First-principles data

Compound & Space group & Case & Theory & Result & experimental value \\
\hline
MgCdHg4Te6 & P3m1, trigonal & - & MN15 & computed band gap 1.3 eV & - \\
Na2ThP2 & P-3m1 & - & r2SCAN+SOC & formation energy -1.0 eV/atom & - \\
Nb3Co2Cu & P-3m1, trigonal & +2% uniaxial strain along [11-20] & PBEsol & volume 14 Å³/atom & - \\
GaAl2BSb4 & Amm2, orthorhombic & - & PBEsol & elastic Debye temperature 289.6 K & - \\
LaRhF6 & R-3, rhombohedral & - & PBEsol & mean distance to the nearest neighbour 2.013 Å; mean distance from the La site to its 6 nearest neighbours 2.320 Å & - \\
Al5As3P2 & R3m, rhombohedral & - & HSE06 & volume 22 Å³/atom & - \\
Ge2MoSiO6 & R3, rhombohedral & - & rVV10 & density of states within about 0.4 eV of the Fermi level 0.321 states/eV per atom; spin polarisation near the Fermi level 99.38 %; highest zone-centre vibration of the computed cell 644.5 cm⁻¹; largest spin moment on one atom 1.245 μB & - \\
HgWO4 & C2/c & - & CHGNet 0.3.0 (machine-learned potential) & volume 15 Å³/atom & volume = 13.47 Å³/atom (295 K, diffraction) \\
Ga3AlPAs3 & Amm2, orthorhombic & +0.75% biaxial strain in the (001) plane & PBEsol+D3(BJ) & computed band gap 0.9 eV & - \\
Be2MgCdSe4 & I-4, tetragonal & - & HISS & lowest optical phonon at the zone centre (negative if imaginary) 81.74 cm⁻¹ & - \\
LaZrNi2Ge2 & P-3m1 & - & r²SCAN & lowest optical phonon at the zone centre (negative if imaginary) 31.78 cm⁻¹ & - \\
Hf2ZrTa3Mn6 & Cmmm, orthorhombic & - & r²SCAN & density of states within about 0.4 eV of the Fermi level 0.730 states/eV per atom; spin polarisation near the Fermi level -51.60 %; highest zone-centre vibration of the computed cell 279.6 cm⁻¹; largest spin moment on one atom 0.571 μB; energy of mixing from HfTaMn2 and ZrTaMn2 in the P4/mmm structure 0.465 meV/atom & - \\